chalcopyrite-type ZnGeP2, silicon on the phosphorus site
functional: the study of a defect (r²SCAN, against HSE06's band edges)
formation energy of the defect with the Fermi level at mid-gap, under growth conditions that favour it: 1.25 eV

Ti6Co7Ga16 (I4/mmm), (001) surface
functional: r²SCAN
surface formation energy: 1.55 J/m2

TcGaSi (I4mm)
functional: r²SCAN
bulk modulus: 202 GPa

Ni2TiO4 (Fd-3m)
functional: r²SCAN+U
mean atomic volume: 10.4 Å^3/atom

Ag2ZnSiS4 (Pc)
functional: HSE06
hole Fermi surface complexity factor (HSE06): 0.9
hole mass m_h along the lowest-mass direction with the HSE06 hybrid functional: 0.91 mₑ
m_h* in the heaviest direction (HSE06): 1.60 mₑ
smallest HSE06-calculated vertical energy distance from the hole band to the next band near the VB edge: 0.04 eV
assured hole complexity factor calculated with the HSE06 hybrid functional: 0.9
assured hole DOS mass m_dh calculated with the HSE06 hybrid functional: 1.01 mₑ

InNbO3 (R-3)
functional: r²SCAN+rVV10
bulk modulus: 39 GPa

Ti3Ta2MoB4 (Amm2), (001) surface
functional: r²SCAN
remark: on the first side of (001), O next to Ti, H to B, Ta and Ti
energy of dissociatively adsorbed H2O with adjacent fragments, using the r²SCAN functional: -3.04 eV

Ti16AlSi31 (C2), dilute Al impurity
functional: r²SCAN
dopant solution energy: 0.38 eV
dissolution energy per dopant atom at saturation: 0.71 eV
ΔV per solute atom: 3.6 Å³
binding energy of the impurity-vacancy pair: 0.38 eV

Ti5TaCo4 (P4/mmm)
functional: r²SCAN
mean E_vac for a set of vacancies: 2.05 eV

Ti5TaC5 (C2/m), (010) surface
functional: r²SCAN
r2SCAN-calculated hydrogen adsorption energy ΔE_H: -1.07 eV
r2SCAN-calculated chlorine adsorption energy ΔE_Cl: -2.31 eV
r²SCAN adsorption energy difference ΔE_H* − ΔE_Cl*: 1.24 eV

CaMg2As2 (P-3m1), start: r²SCAN
functional: GW (G0W0 from r²SCAN)
calculated electronic band gap: 2.39 eV

Ba2NiRh (R3m)
functional: r²SCAN
formation energy from the elements: -0.18 eV/atom

Ag2In2GeS6 (Cc)
functional: r²SCAN
net magnetization: 0.00 μ_B/atom

Fe5Ir4 (I4/mmm)
functional: r²SCAN
bulk modulus: 230 GPa

Zn3SeS2 (Cc)
functional: DD-r²SCANH with spin-orbit coupling
bandgap difference (lowest direct − fundamental, DD-r2SCANH): 0.00 eV

CaMn2P2 (I4/mmm)
functional: r²SCAN
max. atomic moment: 3.52 Bohr magnetons
μ_0M: 0.00 T
E(lowest non-FM order) − E(FM): -308 meV per magnetic atom
experiment: CaMn2P2 (P-3m1): ordered moment 4.2 μB (for Mn, give or take 0.5, at a low temperature, by neutron diffraction, on a single crystal)

Y3HfGa12 (P4/mmm), (112) surface
functional: r²SCAN
WF: 3.84 eV

Ca5Sb3 (P63/mcm)
functional: r²SCAN+rVV10
mean E_vac for a set of vacancies: 1.23 eV

CrGeO4 (Cmmm)
functional: r²SCAN+U
mass per unit volume: 5.51 g/cc
formation energy ΔE_cp relative to the most competing phases: 35 meV atom⁻¹
DOS at E_F: 0.08 per eV per atom

Gd2Co2In (Cmmm)
functional: r²SCAN
mass per unit volume: 8.48 g/cc
formation energy ΔE_cp relative to the most competing phases: 7 meV atom⁻¹
cohesive energy: 4.28 eV/atom
DOS at E_F: 0.57 per eV per atom

AlAsO3 (R-3), scheme: MBD-FI, parts: layers
functional: HSE06+MBD-FI
E_exf (HSE06+MBD-FI): 9.2 meV/Å^2

Ba4Nb14O23 (Cmmm), interstitial boron atom
functional: r²SCAN
B binding energy (one added atom): 0.08 eV
ΔV_rel(B_i): 9.6 Å³
Δμ_tot of the cell upon incorporation of a single B atom: 0.00 Bohr magnetons

α-PbO2-type SnO2 (Pbcn), interstitial manganese atom
functional: the study of a defect (r²SCAN, against HSE06's band edges)
formation energy of the defect with the Fermi level at mid-gap, under growth conditions that favour it: -1.93 eV
interstitial formation energy at mid-gap (elemental reference): -3.09 eV

MgGeSb2 (I-42d), (102) surface
functional: r²SCAN+rVV10
surface formation energy: 0.64 J/m2